Simulation summary

Ta2NbWS8 [Pmm2], Br substituting for S (site 4 of 4), 1 in 32 | MS-PBEl | electronic density of states near the Fermi level (within about 0.4 eV) 0.471 states/eV per atom
Sr2CaSbBr3 [P4/mmm], neutral Ca-on-Sr antisite, 28-atom cell | DFT-r2SCAN | calculated maximum bandgap in the neighbourhood of the Fermi energy 1.829 eV | calculated energy of the lowest unoccupied state relative to the highest occupied state 1.829 eV
Pt$_{9}$CuZn$_{2}$ [P4/mmm], Va$_{\mathrm{Pt}}^{0}$ defect (site 1 of 4), pure-element reservoirs, 48-atom supercell | DFT-HSE06 (remark: doubtful: it includes the strain energy of another functional's geometry) | formation energy 1.76 eV
(11$\bar{2}$0) KGdS$_{2}$ surface [R$\bar{3}$m], 6.1 Å thin film | DFT-PBEsol | surface energy 0.81 J/m²
(110) Mn$_{2}$RuSn surface [F$\bar{4}$3m], 6.4 Å thin film | PET-OMat-S (machine-learned potential) | surface energy 1.39 J/m²
Tl$_{2}$HfSe$_{3}$ [P2$_{1}$/m], sheet, 2 layers thick | DFT-r2SCAN | hole effective mass (harmonic mean over directions) 0.430 m_0
TiNbGe$_{2}$Si$_{2}$ [C2] | MACE-MPA-0 (machine-learned potential) | bulk elastic modulus 173 GPa
Sc2CdSe4 [I41/amd], Pb substituting for Sc, 1 in 8 | DFT (LDA) (remark: doubtful: it includes the strain energy of another functional's geometry) | ΔE$_{sub}$ 4.15 eV
YB$_{4}$ [P4/mbm], Al$_{\mathrm{B}}$ defect (site 1 of 3), substitution level 1/32 | r2SCAN+SOC | ΔE$_{sub}$ 5.20 eV
(010) LaPbO$_{2}$Cl surface [P2$_{1}$/m], 8.2 Å thin film | DFT-r2SCAN | surface energy 0.58 J/m²
LaPd$_{5}$P [P4/mmm], Ca$_{\mathrm{La}}$ defect, substitution level 1/4 | vdW-DF2 | ΔE$_{sub}$ 0.17 eV
Ir3Rh5 [P4/mmm], (110) surface, 3.8 Å film | optB88-vdW (remark: doubtful: it includes the strain energy of another functional's geometry) | surface energy 2.86 J/m²
In$_{5}$AsSb$_{4}$ [Cm] | DFT-PBEsol | mean atomic volume 33.3 A^3/atom
(100) Sc$_{4}$Ge$_{2}$O surface [I4/mmm], 4.1 Å thin film | DFT-PBEsol | work function φ 2.89 eV
ScCo$_{2}$ZnGe$_{2}$ [P$\bar{3}$m1], Ga$_{\mathrm{Zn}}$ defect, substitution level 1/6 | DFT-r2SCAN | ΔE$_{sub}$ -0.07 eV
Nb$_{2}$AlSb$_{3}$ [P$\bar{4}$m2], Bi$_{\mathrm{Sb}}$ defect (8-fold site), substitution level 1/24 | AM05 | electronic density of states near the Fermi level (within about 0.4 eV) 0.304 states/eV per atom
AgCuAl$_{3}$ [I4mm], Va$_{\mathrm{Cu}}^{0}$ defect, supercell size: 45 atoms | DFT-r2SCAN | avg. 1NN radial relaxation around the defect (+ outward, − inward) -0.030 Å | max. displacement of host atoms 0.143 Å
NbMoSe$_{4}$ [Cm] | LAK | electronic density of states near the Fermi level (within about 0.4 eV) 0.386 states/eV per atom
HfNb$_{2}$C$_{3}$ [P$\bar{3}$m1] | DFT-PBEsol | ΔE$_{f}$ -0.77 eV/atom
Zr$_{5}$Te$_{4}$ [I4/m] | DFT-PBEsol | mean atomic volume 24.3 A^3/atom [experiment: volume 24.74 Å³/atom (293 K, diffraction)]
CdZn$_{3}$S$_{2}$Te$_{2}$ [P$\bar{4}$m2], Cl$_{\mathrm{S}}$ defect, substitution level 1/8 | DFT-HSE06 | calculated maximum bandgap in the neighbourhood of the Fermi energy 1.601 eV | calculated energy of the lowest unoccupied state relative to the highest occupied state 0.000 eV
(101) Ti$_{5}$Sb$_{3}$ surface [I4/mcm], 9.6 Å thin film | DFT-r2SCAN | surface energy 0.95 J/m²
rock-salt SnSe, I$_{\mathrm{Se}}$ defect, substitution level 1/16 | PET-OMat-S (machine-learned potential) | ΔE$_{sub}$ 0.58 eV
(001) Zr$_{2}$RhAu$_{6}$ surface [C2/m], 6.2 Å thin film | DFT-HSE06 (remark: doubtful) | electronic density of states near the Fermi level (within about 0.2 eV) 0.610 states/eV per atom